- CaMoO<sub>4</sub> (001) surface (I4<sub>1</sub>/a, no. 88), 11.1 Å thick: LDA valence band maximum below the vacuum level 7.63 eV
- cubic SrHfO<sub>3</sub>: SevenNet-0 (machine-learned potential) polycrystalline longitudinal sound velocity 6.353 km s⁻¹, transverse acoustic velocity v<sub>T</sub> in polycrystalline form 3.624 km s⁻¹, Debye temperature from elastic constants 495.1 K [measured: SrHfO3 (orthorhombic perovskite, Pnma): longitudinal speed of sound = 6118 m/s (ceramic, 298 K, 91% dense, ultrasonic pulse-echo), transverse speed of sound = 3531 m/s (ceramic, 298 K, 91% dense, ultrasonic pulse-echo), Debye temperature = 490 K (ceramic, from elastic constants, 91% dense, ultrasonic pulse-echo)]
- TiSb<sub>2</sub> (I4/mcm, no. 140): PBE (remark: doubtful) average DOS within approximately ±0.2 eV of the Fermi level 0.280 states/eV per atom
- bulk Janus 3R-MoSSe, 2D sheet, thickness 1 layer: PW91 calculated E<sub>gap</sub> 1.68 eV [measured: MoSSe (Janus 1H monolayer, P3m1): optical gap = 1.75 eV (monolayer, 77 K, photoluminescence)]
- ZrSnS<sub>2</sub>Se<sub>2</sub> (P2/m, no. 10), 2D sheet, 2-layer stack: PBE+rVV10L electron work function 6.12 eV
- CuAu-ordered InGaP2 (P-4m2), Cd substituting for In, 1 in 8: PET-OMat-S (machine-learned potential) ΔE<sub>sub</sub> 0.63 eV
- ilmenite-type ZnSnO<sub>3</sub> (0001) surface (R-3, no. 148), 18.7 Å thick: PBEsol+D3(BJ) (remark: doubtful: it includes the strain energy of another functional's geometry) surface energy σ 1.06 J m-2
- Cd<sub>2</sub>Hg<sub>3</sub>ZnTe<sub>6</sub> (P3m1, no. 156), neutral missing mercury atom (VHg) (site 3 of 3), 36-atom supercell, referenced to the pure elements: MACE-MPA-0 (machine-learned potential) energy of formation 0.76 eV
- Si<sub>3</sub>CGe<sub>2</sub> (Cm, no. 8): GFN1-xTB (tight binding) average DOS within approximately ±0.4 eV of the Fermi level 0.080 states/eV per atom
- Ir<sub>4</sub>ZnAlB<sub>4</sub> (110) surface (C2/m, no. 12), 11.3 Å thick: PET-OMat-S (machine-learned potential) surface energy σ 1.82 J m-2
- Cs<sub>2</sub>CrFeCl<sub>6</sub> (C2/m, no. 12): PBEsol atomic volume 25.9 Å³ per atom
- Sn<sub>4</sub>Hf<sub>3</sub>GeN<sub>8</sub> (Pm, no. 6): mBJ electron effective mass 0.51 m₀
- Sb<sub>2</sub>STe<sub>2</sub> (P3m1, no. 156), neutral missing antimony atom (VSb) (site 5 of 6), 45-atom supercell, referenced to the pure elements: PBE+D3 (remark: doubtful: it includes the strain energy of another functional's geometry) energy of formation 1.86 eV
- SnGe3O8 (C2): MACE-MPA-0 (machine-learned potential) bulk modulus 17 GPa
- ferroelectric LiNbO3 (R3c), (11-20) surface, 10.3 Å film: optB88-vdW (remark: doubtful: it includes the strain energy of another functional's geometry) surface energy σ 1.28 J m-2
- K<sub>2</sub>ReI<sub>3</sub>Cl<sub>3</sub> (Fmm2, no. 42): AM05 largest local magnetic moment (spin contribution) 2.316 μB
- NiAgAl<sub>2</sub> (010) surface (C2/m, no. 12), 7.1 Å thick: PET-OMat-S (machine-learned potential) surface energy σ 1.23 J m-2
- Ti<sub>3</sub>Co<sub>2</sub>NiSi<sub>3</sub> (110) surface (Amm2, no. 38), 5.2 Å thick: r2SCAN average DOS within approximately ±0.2 eV of the Fermi level 0.877 states/eV per atom
- cadmium thiogallate (CdGa<sub>2</sub>S<sub>4</sub>), silicon at the gallium position (SiGa) (site 2 of 2), sublattice concentration 1/10: PBE lattice parameter a 5.669 Å, lattice constant c 10.44 Å, mean dopant–neighbour distance over the 4 closest atoms 2.179 Å, relative change in mean atomic volume 1.017 %
- Nb<sub>2</sub>SeS<sub>3</sub>Br<sub>4</sub> (Cm, no. 8), 2D sheet, 2-layer stack: PBE+D3(BJ) valence band maximum below the vacuum level 5.45 eV
- WMoSe<sub>2</sub>S<sub>2</sub> (P-6m2, no. 187), vanadium at the tungsten position, sublattice concentration 1/4: PBE (remark: doubtful: it includes the strain energy of another functional's geometry) ΔE<sub>sub</sub> -0.21 eV
- ZnGeN2 (P3m1), (11-20) surface, 7.9 Å film: PBEsol EA 5.03 eV
- CeRuPO (100) surface (P4/nmm, no. 129), 4.0 Å thick: PBEsol (remark: doubtful) average DOS within approximately ±0.2 eV of the Fermi level 1.327 states/eV per atom
- ZrTiSe<sub>2</sub>S<sub>2</sub> (P3m1, no. 156), iodine at the sulfur position (IS) (site 3 of 4), sublattice concentration 1/12: PBE+D3(BJ) lattice parameter a 3.563 Å, lattice constant c 23.62 Å, mean dopant–neighbour distance over the 3 closest atoms 2.953 Å, relative change in mean atomic volume 2.485 %
- ordered Cd<sub>0.5</sub>Zn<sub>0.5</sub>Se (11-20) surface (R3m, no. 160), 4.1 Å thick: PBEsol surface energy σ 0.28 J m-2
- WMo2S2Se4 (Cm): PBE+D3(BJ) ΔE<sub>f</sub> -0.75 eV/atom
- stishovite (SiO<sub>2</sub>) (P4<sub>2</sub>/mnm, no. 136), phosphorus at the oxygen position (PO), sublattice concentration 1/16: HSE06@PBE (remark: doubtful) calculated largest gap near E<sub>F</sub> 2.161 eV [measured: undoped SiO2 (P42/mnm): optical gap = 8.75 eV (single crystal, 290 K, optical absorption threshold)]
- In<sub>2</sub>Ga<sub>2</sub>Al<sub>3</sub>P<sub>7</sub> (I-4m2, no. 119), neutral aluminum-on-gallium antisite (AlGa), 28-atom supercell, referenced to the pure elements: PBEsol energy of formation -0.34 eV
- Hf2ZrSe6 (C2/m), sheet, 3 layers: PBE0@PBE EA 4.46 eV
- ZrTe<sub>2</sub> (P-3m1, no. 164), bromine at the tellurium position (BrTe), -0.75% biaxial strain in the (0001) plane, 1/18 doping: PBE+D3(BJ) lattice parameter a 3.846 Å, lattice constant c 6.581 Å, mean dopant–neighbour distance over the 3 closest atoms 2.802 Å, relative change in mean atomic volume 0.231 %
- Pb3SeTe2 (I4/mmm), (110) surface, 9.5 Å film: PBEsol valence band maximum below the vacuum level 4.46 eV
- zinc-blende AlP (F-43m), (110) surface, 9.7 Å film: PBEsol (remark: doubtful: it includes the strain energy of another functional's geometry) surface energy σ 1.00 J m-2